| compound | space group | case | method | remark | result | experiment |
|---|---|---|---|---|---|---|
| Ba$_{3}$ZrTi$_{2}$O$_{9}$ | No. 38 | O-site F (F$_\text{O}$) (next to 1 Ti), 1 out of 18 | HSE06 | - | calculated widest gap in the density of states around E$_{F}$ 3.409 eV; calculated HOMO-LUMO gap 0.000 eV | - |
| LiBaOH | No. 129 | neutral O vacancy (V$_\text{O}$), 32 atoms per supercell | r2SCAN | - | net μ$_{spin}$ per cell 0.000 μB; largest atomic spin magnetic moment 0.000 μB | - |
| Cs2PbZn2S4 | C2/m | Cl substituting for S (3-fold site), 1 in 12 | r2SCAN+rVV10 | - | calculated widest gap in the density of states around E$_{F}$ 1.418 eV; calculated HOMO-LUMO gap 0.000 eV | - |
| ZrIn$_{6}$ | No. 225 | neutral In vacancy (V$_\text{In}$), 28 atoms per supercell | WC | - | DOS within ~0.4 eV of E$_{F}$ 0.503 states/eV per atom | - |
| MoRuCoSi3 | R3m | - | HSEsol | - | DOS within ~0.4 eV of E$_{F}$ 0.254 states/eV per atom | - |
| LaAuSi(11$\bar{2}$0) surface | No. 187 | 10.8 Å thick film | MS1 | - | E$_{vac}$ − E$_{F}$ 3.6 eV | - |
| PtPdTe$_{2}$Se$_{2}$(010) surface | No. 7 | 13.0 Å thick film | rVV10 | - | E$_{vac}$ − E$_{F}$ 4.6 eV | - |
| InGa$_{2}$Al$_{2}$N$_{5}$ | No. 107 | - | PBEsol | - | hole effective mass m$_{h}$* harmonically averaged over directions 0.491 m₀; arithmetic mean of the Voigt and Reuss shear moduli 136.2 GPa; Young's modulus (Voigt–Reuss–Hill average) 336.7 GPa; elastic tensor component C$_{11}$ 464.2 GPa; elastic tensor component C$_{12}$ 49.76 GPa | - |
| RhPt$_{4}$Al$_{5}$(101) surface | No. 83 | 11.3 Å thick film | PBEsol | - | surface energy σ 1.8 J/m^2 | - |
| Li$_{2}$BaCd$_{2}$Ge$_{2}$ | No. 166 | - | PET-MAD-S 1.6 (machine-learned potential) | - | V/N 23 Å³ per atom | - |
| FeZn$_{2}$Al$_{6}$ | No. 157 | Zn-site Mg (Mg$_\text{Zn}$), 1 out of 12 | r2SCAN+SOC | doubtful: it includes the strain energy of another functional's geometry | substitutional energy 0.9 eV | - |
| Pd$_{5}$AuAl$_{6}$(001) surface | No. 10 | 6.5 Å thick film | HSE06 | - | E$_{vac}$ − E$_{F}$ 4.7 eV | - |
| Sc$_{3}$Ni$_{2}$Ga(101) surface | No. 123 | 12.0 Å thick film | r2SCAN | - | E$_{vac}$ − E$_{F}$ 3.6 eV | - |
| Pb$_{2}$SeTe(110) surface | No. 10 | 7.7 Å thick film | HSE06 | - | mean nearest-neighbour distance 2.880 Å; film thickness measured between the outermost atomic centers 7.089 Å; minimum nearest-neighbour distance 2.784 Å | - |
| LaNiBN | P4/nmm | (100) surface, 3.7 Å film | PBEsol | - | surface energy σ 1.6 J/m^2 | - |
| TiCu2Al | Fm-3m | - | r2SCAN | - | V/N 13 Å³ per atom | volume = 13.66 Å³/atom (diffraction) |